Simulation summary

Compound & Space group & Case & Method & Remark & Top optical phonon [cm⁻¹] & measured \\
\hline
tetragonal Ca3Sc2O6 & I4/mmm & lattice parameters set to Ca3Al2O6 values & r2SCAN+D3(BJ) & without LO-TO splitting & 854 & - \\
Y2RuZn & P4/mmm & - & MACE-MPA-0 (machine-learned potential) & without LO-TO splitting & 162 & - \\
orthorhombic Ir5Pt & Cmmm & ε_biax = +2% in the (001) plane & HSE & without LO-TO splitting & 201 & - \\
orthorhombic Hg2TiSe2S2 & Fmm2 & - & GGA-PBEsol & without LO-TO splitting & 407 & - \\
AlN & - & - & GGA-PBEsol & without LO-TO splitting & 712 & AlN (F-43m): highest zone-centre phonon 646 cm⁻¹ (film, infrared spectroscopic ellipsometry) \\
rhombohedral MgTe & R-3m & +1% (0001) biaxial strain, out-of-plane dimension fixed & HSE06+D3(BJ) & without LO-TO splitting & 265 & - \\
trigonal ZrPt2S2Te4 & P3m1 & - & rVV10 & without LO-TO splitting & 277 & - \\
tetragonal CdZn2STe2 & I-4m2 & uniaxial strain ∥ [001]: +3%, transverse dimensions constant & r²SCAN & without LO-TO splitting & 251 & - \\
hexagonal BeO & P6_3/m & pressure: 6 GPa & GGA-PBEsol & without LO-TO splitting & 1084 & BeO (bromellite, P63mc) at ambient pressure: highest zone-centre phonon 1097 cm⁻¹ (Raman) \\
rhombohedral GeI2 & R-3m & - & r2SCAN+rVV10 & without LO-TO splitting & 173 & - \\
orthorhombic Cu2HgSnSe2Te2 & Fmm2 & +1% axial strain in the [010] direction & GGA-PBEsol & without LO-TO splitting & 202 & - \\
monoclinic ordered MgS0.25Te0.75 & Cm & - & PET-OMat-S (machine-learned potential) & without LO-TO splitting & 317 & - \\
MoSi2-type Zr2Pd & - & [110], [001] shear strain component = +3% & r²SCAN & without LO-TO splitting & 231 & - \\
rhombohedral V4Nb & R-3m & - & GGA-PBEsol & without LO-TO splitting & 235 & - \\
hexagonal WNbS4 & P-6m2 & - & GFN1-xTB (tight binding) & without LO-TO splitting & 434 & - \\
tetragonal K2FeGeTe4 & I-42m & +1% axial strain in the [001] direction & GGA-PBEsol & without LO-TO splitting & 241 & - \\
Ca4SnP & P4/mmm & - & GGA-PBEsol & without LO-TO splitting & 210 & - \\
orthorhombic Tl3ClBr2 & Immm & - & r²SCAN & without LO-TO splitting & 114 & - \\
monoclinic Y2ScPt6Pd3 & C2/m & ε_biax = -0.75% in the (010) plane & GGA-PBEsol & without LO-TO splitting & 234 & - \\
rhombohedral KLu2FeS6 & R-3 & - & r²SCAN & without LO-TO splitting & 317 & - \\
tetragonal In2S2Se & I4_1md & - & GGA-PBEsol & without LO-TO splitting & 339 & - \\
spinel Ni2GeO4 & - & - & HSE12s & without LO-TO splitting & 804 & - \\
tetragonal SrAgZnSi2 & I-4m2 & - & HSE12s & without LO-TO splitting & 420 & - \\
LaInSe2 & R3m & - & GGA-PBEsol & without LO-TO splitting & 150 & - \\